Simulation summary

Calculations on AgCuO (Cmme) (-1% uniaxial strain along [001]) with GGA-PBE yield a calculated energy band gap of 0.33 eV. As measured, ZnTe (P63mc) has a band gap of 2.3 eV (nanostructure, micro-photoluminescence of single nanowires at room temperature). Calculations on wurtzite ZnTe (P6$_{3}$mc) (+3% (0001) biaxial strain, out-of-plane dimension fixed) with PBE0@PBE yield a calculated energy band gap of 2.64 eV. Experiment gives GaP0.4As0.6 (alloy, F-43m) a band gap of 1.91 eV (300 K). Calculations on ordered GaP$_{0.4}$As$_{0.6}$ (Cm) with LDA yield a calculated energy band gap of 0.93 eV. Measurements on unstrained C (diamond, Fd-3m) find a band gap of 5.5 eV (298 K). With GW (G0W0 from PBE), we obtain for cubic diamond (C) ((001) biaxial strain, ε = +1.2%) a calculated energy band gap of 5.05 eV. Calculations on PbSnO$_{2}$ (lead tin oxide) (P4mm) ((001) biaxial strain, ε = +1.2%) with r2SCAN+rVV10 yield a calculated energy band gap of 0.85 eV. In the lab, Cd0.75Hg0.25Te (alloy, F-43m) shows an optical gap of 1.15 eV (film, electrodeposited as x = 0.72, annealed at 300 C with Hg loss, optical absorption). With BLYP, we obtain for Cd3HgTe4 (P-43m) (+1% biaxial strain in the (001) plane) a calculated energy band gap of 0.00 eV. With HSE06@PBE, we obtain for MgCd$_{2}$Zn$_{3}$O$_{6}$ (magnesium cadmium zinc oxide) (C222) ((010) biaxial strain, ε = +1%) a calculated energy band gap of 2.03 eV. In experiments on In0.5Al0.5N (alloy, wurtzite, P63mc), the optical gap is 2.56 eV (film, sputtered on sapphire, degenerate n-type 10^20-10^21 cm-3, Burstein-Moss shifted). With r2SCANh+SOC, we obtain for ordered In$_{0.5}$Al$_{0.5}$N (P3m1) a calculated energy band gap of 1.89 eV.